Within WC, B-Ta2O5 (space group C2/c) is found to have a hole mass (harmonic mean over directions) of 3.785 m_e.
Within EAM (force field), Co4PtPdNi2 (space group Cmmm) (at 10 GPa) is found to have a volume of 11 Å³ per atom.
Within r²SCAN, HfZr3Mo2Si4 (space group Imma) is found to have a volume of 17 Å³ per atom.
S (space group P21/c) was studied in r²SCAN+D3(BJ), where its theoretical band gap equals 2.5 eV. When S (orthorhombic, Fddd) is measured, the band gap is 2.6 eV.
LiZn2ScO4 (space group Aem2) was studied in MACE-MPA-0 (machine-learned potential), where its energy of formation equals -2.3 eV per atom.
La6GeTe3S2 (space group C2/m) (+2.4% uniaxial strain along [010], other dimensions held) was studied in r²SCAN+SOC, where its density of states within about 0.4 eV of the Fermi level equals 0.476 states/eV per atom.
Hf3PdCoNiAl3 (space group P-6) was studied in LAK, where its density of states within about 0.2 eV of the Fermi level equals 0.342 states/eV per atom.
LaTiO3 (space group P3m1) was studied in revTPSS, where its density of states within about 0.2 eV of the Fermi level equals 0.434 states/eV per atom, its spin polarisation near the Fermi level equals 99.91 % and its largest spin moment on one atom equals 0.864 μB. In experiments on LaTiO3 (orthorhombically distorted perovskite, Pnma), the ordered moment is 0.46 μB (for Ti, neutron scattering).
TiMo3S6Te2 (space group P3m1) (ε_biax = +0.8% in the (0001) plane) was studied in r²SCAN+D3(BJ), where its lattice constant a equals 3.323 Å, its lattice constant c equals 25.09 Å, its density equals 5.420 g/cm³, its mean distance to the nearest neighbour equals 2.472 Å, its shortest distance from Te to its first shell of neighbours equals 2.705 Å and its longest distance from Te to its first shell of neighbours equals 2.710 Å.
PtPdGeSi (space group Pm) was studied in r²SCAN, where its shortest distance from Pt to its first shell of neighbours equals 2.400 Å and its longest distance from Pt to its first shell of neighbours equals 3.079 Å.
MnIr3Al2 (space group P-3m1) was studied in LDA, where its energy of formation equals -0.6 eV per atom.
CoReAs2 (space group P6_3/mmc) was studied in LDA, where its density of states within about 0.2 eV of the Fermi level equals 0.659 states/eV per atom.